Computed values

crystal  symmetry  system  theory  remark  result  expt.
MgWS$_{4}$ (magnesium tungsten sulfide)  P2/c, monoclinic  -  HSE06  -  computed smallest direct gap 0.446 eV  -
SrCaSnP2  Cmc21  -  PET-MAD-S 1.6 (machine-learned potential)  -  lowest zone-centre optic mode frequency (negative when imaginary) 40.00 cm-1  -
Fe$_{2}$AsTe  P6$_{3}$/mmc, hexagonal  -  MACE-MPA-0 (machine-learned potential)  -  lowest zone-centre optic mode frequency (negative when imaginary) 54.58 cm-1  -
ordered In$_{0.5}$Al$_{1.5}$NAs  Cm, monoclinic  under 1.5 GPa pressure  LDA  -  near-Fermi-level density of states (DOS, window half-width ≈ 0.2 eV) 0.060 states/eV per atom  -
Ta4Al  Fmmm  -  PBEsol  -  near-Fermi-level density of states (DOS, window half-width ≈ 0.2 eV) 1.073 states/eV per atom  -
Ag-In-Sn compound Ag$_{6}$InSn$_{2}$  C2/m, monoclinic  -  PBEsol  -  near-Fermi-level density of states (DOS, window half-width ≈ 0.2 eV) 0.348 states/eV per atom  -
Mg-Sc-Ti-Co compound MgScTi$_{4}$Co$_{6}$  I4/mmm, tetragonal  under 15 GPa pressure  PBEsol  -  net magnetic moment μ 0.00 μB/atom  -
Ta-Cu compound TaCu  Pm-3m, cubic  -  mBEEF  doubtful  Fermi velocity averaged over the Fermi surface 3.698 10⁵ m/s  -
SnGe$_{3}$C  Imm2, orthorhombic  -  BEEF-vdW  -  near-Fermi-level density of states (DOS, window half-width ≈ 0.2 eV) 0.193 states/eV per atom  -
TlYbSe2  P63/mmc  -  PET-OMat-S (machine-learned potential)  -  average volume per atom 28.7 Å³ per atom  -
Ti-Cu compound Ti$_{3}$Cu$_{4}$  I4/mmm, tetragonal  [001] axis strained uniaxially by -1.6%  PBEsol  -  near-Fermi-level density of states (DOS, window half-width ≈ 0.2 eV) 0.554 states/eV per atom; spin polarization near the Fermi level 3.58 %; maximum local spin moment 0.236 μ_B; energy relative to the unstrained structure 1.792 meV per atom; uniaxial stress (+ tensile, − compressive) -2.577 GPa  unstrained Ti3Cu4 (I4/mmm): ordered moment = 0.17 μB (single crystal, for Ti, 5 K, single-crystal neutron diffraction)
SnZrS$_{2}$Se$_{2}$  P3m1, trigonal  +2.4% biaxial strain parallel to (0001)  r2SCAN+D3(BJ)  -  average volume per atom 25.1 Å³ per atom  -
Nb$_{5}$Si$_{3}$ (niobium silicide)  I4/mcm, tetragonal  -2.4% biaxial strain parallel to (110)  r2SCAN  -  ε$_{⊥}$ (normal to the (110) plane) 1.624 %  -
Ca$_{2}$PdCuP$_{2}$ (calcium palladium copper phosphide)  P-6m2, hexagonal  -  r2SCAN  -  near-Fermi-level density of states (DOS, window half-width ≈ 0.2 eV) 0.210 states/eV per atom  -
Nb3PbC  Cmcm  -  PBEsol  -  heat of formation -0.27 eV atom⁻¹  -
zircon-type VLuO$_{4}$  -  -1.5% biaxial strain parallel to (001)  r2SCAN  -  energy relative to the unstrained structure 5.913 meV per atom; mean in-plane normal stress in the tension-positive convention -4.551 GPa  -
HgTl$_{2}$PbBr$_{4}$ (mercury thallium lead bromide)  C2/m, monoclinic  -1.5% biaxial strain parallel to (100), zero out-of-plane strain  DD-PBE0  -  computed band-gap energy 2.47 eV  -
Na2TlPS4  I-42m  -  r2SCAN  doubtful  directionally averaged hole effective mass (harmonic mean) 0.777 m_e  -
TiPtGa  P63/mmc  -  LDA  -  near-Fermi-level density of states (DOS, window half-width ≈ 0.2 eV) 0.618 states/eV per atom  -
ScCuGe (scandium copper germanide)  P6$_{3}$/mmc, hexagonal  -  r2SCAN  -  near-Fermi-level density of states (DOS, window half-width ≈ 0.2 eV) 0.347 states/eV per atom  -
CdBi$_{2}$S$_{4}$ (cadmium bismuth sulfide)  R-3m, rhombohedral  [1-100] axis strained uniaxially by -1.5%  HSE06+D3  -  average volume per atom 24.4 Å³ per atom  -
As3Ge2Hg2P  C2  C2 order with 42% unlike pairs  SevenNet-l3i5 (machine-learned potential)  -  speed of sound (shear waves, polycrystal) 1.681 km s⁻¹; θ$_{D}$^el 190.7 K  -
NaCa$_{3}$Ta$_{4}$N$_{8}$ (sodium calcium tantalum nitride)  R-3m, rhombohedral  [11-20] axis strained uniaxially by +0.75%  PET-OMat-S (machine-learned potential)  -  average volume per atom 12.2 Å³ per atom  -
C32H34N2O2S2  P-1  -  r2SCAN+D3(BJ)  -  average volume per atom 9.0 Å³ per atom  volume = 9.44 Å³/atom (173 K, diffraction)
Y$_{2}$InGa$_{2}$N$_{5}$ (yttrium indium gallium nitride)  I4mm, tetragonal  -  PBEsol  doubtful  directionally averaged hole effective mass (harmonic mean) 0.837 m_e  -
Ti-Ru-Ir compound Ti$_{3}$Ru$_{2}$Ir  I4/mmm, tetragonal  I4/mmm ordered phase, 67% dissimilar pairs  rSCAN  doubtful: it includes the strain energy of another functional's geometry  E − E(P4/mmm ordering) -7.680 meV per atom  -
Ca-Ru-Pd-Zn compound Ca$_{2}$RuPdZn  Imm2, orthorhombic  -  PBEsol+DMFT  -  maximum PM-phase persistent d-shell moment 0.236 μ_B; maximum equal-time d-shell moment 1.301 μ_B; effective mass enhancement 1.257  -
Mo-Cu compound MoCu$_{5}$  P-62m, hexagonal  at the lattice parameters of MoPd$_{5}$  PBEsol  -  near-Fermi-level density of states (DOS, window half-width ≈ 0.2 eV) 0.664 states/eV per atom; shear modulus (VRH average) 32.79 GPa; E$_{Hill}$ 83.14 GPa; elastic modulus C$_{11}$ 98.96 GPa; elastic modulus C$_{12}$ 43.24 GPa; elastic modulus C$_{13}$ 29.08 GPa  -
3R-TaSe$_{2}$  -  under 6 GPa pressure  rev-vdW-DF2  -  average volume per atom 20.0 Å³ per atom  TaSe2 (P63/mmc) at ambient pressure: volume = 21.67 Å³/atom (diffraction)
Cs$_{2}$KVBr$_{6}$ (cesium potassium vanadium bromide)  Fm-3m, cubic  -  r2SCAN  -  spin polarization near the Fermi level 100 %; maximum local spin moment 1.964 μ_B  -
LaVMnP2  I-4m2  -  r2SCAN  doubtful  net magnetic moment μ 0.24 μB/atom  -
ordered Ba$_{0.75}$Ca$_{0.25}$O  Cmmm, orthorhombic  -  PBE0  -  computed band-gap energy 3.93 eV  -